When rhombohedral BaCo2AsPO8 (space group R3, #146) is calculated with LDA, the net spin moment is 0.46 μB/atom. When AuAsF4 (space group Cmmm) is calculated with r2SCAN+D3(BJ), the electron effective mass m* is 0.67 m_e. We ran PBEsol on CdHgSe2 (space group P-4m2) and found that its lattice parameter a is 4.322 Å, its c-axis length is 6.086 Å, its calculated density is 6.880 g cm⁻³ and its average nearest-neighbor distance is 2.638 Å. We ran PW91 on cubic CdO (space group Fm-3m, #225) and found that its atomic volume is 13.6 A^3/atom. In the lab, it shows a volume of 12.95 Å³/atom (diffraction). When orthorhombic KNa2Cl3 (space group Immm, #71) (+1% uniaxial strain parallel to [100]) is calculated with PBEsol, the longest K–X distance (X = first-shell neighbor) is 3.041 Å and the average strain perpendicular to the loading direction is -0.285 %. When BaSrTi2O6 (space group P4/mmm) (-0.5% uniaxial strain along [001]) is calculated with PBE, the calculated band gap Eg is 1.74 eV. Experiment gives BaSrTi2O6 (alloy, Pm-3m) a band gap of 3.46 eV (film, optical absorption edge). We ran PBE+D3(BJ) on TiVS2Te2 (space group P3m1) and found that its net spin moment is 0.07 μB/atom. When orthorhombic IrCo2NiAl4 (space group Pmm2, #25) is calculated with PBE, the net spin moment is 0.10 μB/atom. We ran PBE on RbGaF4 (space group I-4m2) and found that its ΔHf is -2.62 eV atom⁻¹. When orthorhombic AuAg2In3 (space group Amm2, #38) is calculated with LDA, the lattice parameter a is 4.406 Å, the unit cell dimension b is 3.277 Å, the c-axis length is 16.08 Å, the calculated density is 10.83 g cm⁻³ and the average nearest-neighbor distance is 2.849 Å. We ran rSCAN on purple plague (AuAl2) (space group Fm-3m) and found that its atomic volume is 18.2 A^3/atom. Measurements on it find a volume of 18.00 Å³/atom (diffraction). We ran PBE on monoclinic Ta3SbO10 (space group Pm, #6) (+2.25% uniaxial strain parallel to [010]) (remark: doubtful) and found that its directionally averaged hole effective mass (harmonic mean) is 2.292 m_e. We ran PBEsol+D3(BJ) on GaAlTe3 (space group C2/m) (remark: doubtful: it includes the strain energy of another functional's geometry) and found that its ΔHf is -0.20 eV atom⁻¹. When orthorhombic ordered Hf0.5Ti0.5Si2 (space group Amm2, #38) (+1.5% biaxial strain parallel to (001)) is calculated with PET-OMat-S (machine-learned potential), the strain energy per atom is 6.080 meV atom⁻¹ and the average in-plane stress (tensile positive) is 4.111 GPa. We ran PBE on tetragonal Cr2HfCN2 (space group I4/mmm, #139) (remark: not the ground state) and found that its calculated density is 8.650 g cm⁻³, its average nearest-neighbor distance is 2.052 Å, its lattice parameter a is 3.124 Å, its c-axis length is 12.69 Å and its average distance from the Cr site to its 6 nearest neighbors is 2.162 Å. We ran LDA on tetragonal PbSnO2 (space group P4mm, #99) (+1.2% biaxial strain parallel to (001)) and found that its softest optical mode frequency at q = 0 (negative if unstable) is 100.9 cm^-1.